| Formula | Symmetry | Case | Functional | Remark | Result | experiment |
|---|---|---|---|---|---|---|
| CGeSi6 | R3m | - | LAK | doubtful: it includes the strain energy of another functional's geometry | E_f 0.23 eV/atom | - |
| CdAgBi | P63mc | - | HSE06 hybrid DFT | - | cell volume per atom 25.7 Å³/atom | - |
| Cu3VO3Te | R3m | - | HSE06 hybrid DFT | - | E_f -0.98 eV/atom | - |
| tetragonal Ru2Ge3 | - | ε_biax = +1.5% in the (001) plane | N12-SX | - | calculated bandgap 0.88 eV | unstrained Ru2Ge3 (high-temperature, P-4c2): band gap 0.34 eV (thermal gap) |
| ScInS2 | R-3m | - | WC | - | G_VRH 33.21 GPa; Young's modulus E in the Hill approximation 83.60 GPa; single-crystal elastic constant C11 103.8 GPa; single-crystal elastic constant C12 29.00 GPa; single-crystal elastic constant C13 34.65 GPa | - |
| inverse spinel Fe3O4 | - | at 20 GPa | r2SCAN+rVV10 | - | cell volume per atom 9.9 Å³/atom | Fe3O4 (Fd-3m) at ambient pressure: volume 10.57 Å³/atom (diffraction) |
| Li2SrPbP2 | P-3m1 | - | r2SCAN meta-GGA | - | photon energy at which the absorption coefficient reaches 10 μm⁻¹ 1.640 eV; reflectance R at λ = 589 nm 49.55 %; refractive index at 589 nm 4.832; absorption index k at 589 nm 2.073; refractive index at 193 nm 1.284; absorption index k at 193 nm 1.747 | - |
| ZrSc3Mo6Cr2 | R3m | - | DFT-LDA | doubtful: it includes the strain energy of another functional's geometry | E_f 0.02 eV/atom | - |